We ran rSCAN on H4NiO2Cl2 [C2/m] and found that its mean atomic volume is 11.5 A^3/atom.
When HfWSe₄ [Pc, #7] is calculated with PBE, the mean atomic volume is 22.5 A^3/atom.
Experimentally, CdCO3 (R-3c) has a volume of 11.39 Å³/atom (diffraction). When otavite (cadmium carbonate) is calculated with PET-OMAD-S (machine-learned potential), the mean atomic volume is 11.4 A^3/atom.
We ran PBE on YGa3N4 [Pm-3m] and found that its mean atomic volume is 11.5 A^3/atom.
We ran PBEsol on GaBN₂ [P4̄m2, #115] and found that its mean atomic volume is 8.4 A^3/atom.
We ran GFN1-xTB (tight binding) on ordered WS₁.₅Se₀.₅ [Cm, #8] (-1% biaxial strain in the (100) plane) and found that its mean atomic volume is 17.0 A^3/atom.
When ZnCd₂Hg₃S₃Te₃ [Cm, #8] is calculated with r2SCAN, the mean atomic volume is 29.3 A^3/atom.
When ordered Ga₀.₅Al₀.₅N [R3m, #160] is calculated with LDA, the mean atomic volume is 10.7 A^3/atom.